Calculated properties

| formula | space group | system | method | volume [Å³/atom] | observed |
|---|---|---|---|---|---|
| CdHgSSe | P3m1, no. 156 | - | PBEsol+D3(BJ) | 26.5 | - |
| TiFe2In | P4/mmm | spins 90° spiral | GGA-PBEsol | 13.5 | - |
| Cd3Hg2S3Te2 | I-4m2, no. 119 | [001] axis strained uniaxially by -1.2% | r²SCAN | 29.3 | - |
| CuGaO2 | Pna2_1, no. 33 | [001] axis strained uniaxially by -2.4% | PET-OMat-S (machine-learned potential) | 12.2 | unstrained CuGaO2 (Pna21): volume 11.90 Å³/atom (293 K, diffraction) |
| Pd | Fm-3m | - | MEAM (force field) | 14.7 | volume 14.71 Å³/atom (diffraction) |
| L12 TiIr3 | - | pressure: 6 GPa | HSE06 | 13.9 | TiIr3 (Pm-3m) at ambient pressure: volume 14.36 Å³/atom (diffraction) |
| ZrRhGa | P6_3/mmc, no. 194 | - | OFR2 | 16.1 | - |
| La9Fe2Sn3 | P-3m1 | - | PET-OMat-S (machine-learned potential) | 30.5 | - |